DFT results

1. In2TlSc3Te6 (C2/m, No. 12): DFT-HSE06 heat of formation -1.04 eV/atom
2. Zn3Ga3Sb2AsS3 (Cm): DFT-r2SCAN average electron effective mass 0.15 m0
3. AgNa2RbO2 (Pnnm, No. 58), at the lattice parameters of RbNa2AuO2: DFT-PBEsol theoretical band gap 1.83 eV
4. InAlN2 (I-42d), -1% uniaxial strain along [001]: PBEsol on HSE06 bands + SOC electron mobility (directional average, 300 K) 687.4 cm²/Vs, electron mobility parallel to the applied stress at room temperature 619.5 cm²/Vs, μ_n (⊥ stress, avg., 300 K) 721.4 cm²/Vs, μ_p at room temperature (isotropic average) 47.54 cm²/Vs, hole mobility parallel to the applied stress at room temperature 69.09 cm²/Vs, μ_p (⊥ stress, avg., 300 K) 36.77 cm²/Vs
5. Ta2SrBa3O9 (P-3m1, No. 164), +2% biaxial strain parallel to (0001), zero out-of-plane strain: DFT-PBEsol energy difference ΔE with respect to the unstrained lattice 10.28 meV per atom, mean in-plane stress σ_∥ (positive = tensile) 5.103 GPa
6. InAlO3 (Pmn21): BLYP theoretical band gap 1.19 eV
7. stannite copper cadmium tin selenide (I-42m, No. 121): PET-MAD-S 1.6 (machine-learned potential) V/N 24.6 Å3/atom; vs observed: volume = 24.26 Å³/atom (diffraction)
8. Si3Ge2Sn (I-4m2), +2.4% uniaxial strain along [001]: OFR2 theoretical band gap 0.36 eV
9. IrBaAsO6 (P312, No. 149): DFT-r2SCAN lowest optical phonon frequency at Γ (imaginary shown as negative) 87.45 cm^-1
10. CoGe2 (Cmce), +3% biaxial strain in the (100) plane: DFT-PBEsol electronic DOS in a window of about ±0.4 eV centered on the Fermi energy 0.492 states/eV per atom, energy difference ΔE with respect to the unstrained lattice 19.71 meV per atom, mean in-plane stress σ_∥ (positive = tensile) 7.151 GPa
11. VWTiC3 (P3m1, No. 156): DFT-r2SCAN V/N 9.8 Å3/atom
12. Ti2NbSe6 (R-3, No. 148): r2SCAN+D3(BJ) (remark: without LO-TO splitting) top zone-centre optical mode 315 cm^-1
13. PdLiKCl6 (P312, No. 149), (11-20) plane strained biaxially by -1.6%: DFT-r2SCAN lattice strain Δd/d_0 of the (11-20) planes 1.486 %
14. RaLi2GeSe4 (I-42m, No. 121), (001) plane strained biaxially by -1.6%: r2SCAN+D3(BJ)-ATM theoretical band gap 1.86 eV
15. Al2Ge4O11 (P-1, No. 2), at the lattice parameters of Al2Si4O11: DFT-PBEsol theoretical direct gap E_g,dir 1.786 eV
16. PtCo3Si4 (R3, No. 146): DFT-PBEsol elastic modulus C33 380.3 GPa, elastic modulus C44 82.24 GPa, isotropic Poisson ratio (VRH) 0.334, longitudinal acoustic velocity (polycrystalline average) 6.315 km s⁻¹, S-wave velocity of the polycrystalline material 3.155 km s⁻¹, elastic Debye temperature θ_D 467.4 K
17. strontium magnesium tetrafluoride (I4_1/a, No. 88): DFT-HSE06 (remark: without LO-TO splitting) top zone-centre optical mode 518 cm^-1
18. wurtzite cadmium monosulfide: PET-OMAD-S (machine-learned potential) lowest optical phonon frequency at Γ (imaginary shown as negative) 41.45 cm^-1
19. Ta2Si3C5 (P3m1, No. 156), -2.25% [0001] uniaxial strain, lateral dimensions fixed: DFT-HSE06 electronic DOS in a window of about ±0.2 eV centered on the Fermi energy 0.230 states/eV per atom, energy difference ΔE with respect to the unstrained lattice 7.908 meV per atom, uniaxial tensile stress (negative in compression) -9.614 GPa
20. AgCd5 (P4/mmm, No. 123): MACE-MPA-0 (machine-learned potential) V/N 21.4 Å3/atom
21. ZnKSb (F-43m, No. 216): DFT-HSE06 V/N 28.1 Å3/atom; vs observed: ZnKSb (P63/mmc): volume = 31.24 Å³/atom (diffraction)
22. VTlF6 (R-3m, No. 166): DFT-PBEsol bulk modulus 18 GPa
23. AgMgRbTe2 (I-4m2, No. 119), uniaxial [001] strain of +1%: DFT-r2SCAN theoretical band gap 2.02 eV
24. In3HgCd2Sb3S3 (Cm, No. 8): BLYP (remark: doubtful: it includes the strain energy of another functional's geometry) enthalpy of mixing ΔH_mix from the R3m end members CdInSbS and HgInSbS -3.304 meV per atom
25. Cu2BeGeSe4 (I-42m, No. 121): DFT-HSE06 theoretical direct gap E_g,dir 0.801 eV
26. Al2Ni2Ba (C2/m, No. 12): MACE-MPA-0 (machine-learned potential) heat of formation -0.30 eV/atom
27. Zr3IrCu2Zn3 (P-62m): r2SCAN+rVV10 heat of formation -0.37 eV/atom
28. Al2InAs2Sb (Pm, No. 6): DFT-PBEsol V/N 26.3 Å3/atom
29. Sc3GeSe2 (Immm, No. 71), +3% [100] uniaxial strain, lateral dimensions fixed: DFT-HSE06 (remark: without LO-TO splitting) top zone-centre optical mode 259 cm^-1
30. CdCu2GeSeSTe2 (Cm, No. 8): DFT-r2SCAN (remark: without LO-TO splitting) top zone-centre optical mode 312 cm^-1
31. Sn4S3Se3Te2 (P3m1, No. 156): rVV10 (remark: without LO-TO splitting) top zone-centre optical mode 277 cm^-1
32. Al5P2AsSb2 (R3m): MACE-MPA-0 (machine-learned potential) modulus of rigidity (Hill average) 30.99 GPa, VRH Young's modulus 81.37 GPa, elastic modulus C11 116.9 GPa, elastic modulus C12 49.46 GPa, elastic modulus C13 47.63 GPa, elastic modulus C33 129.8 GPa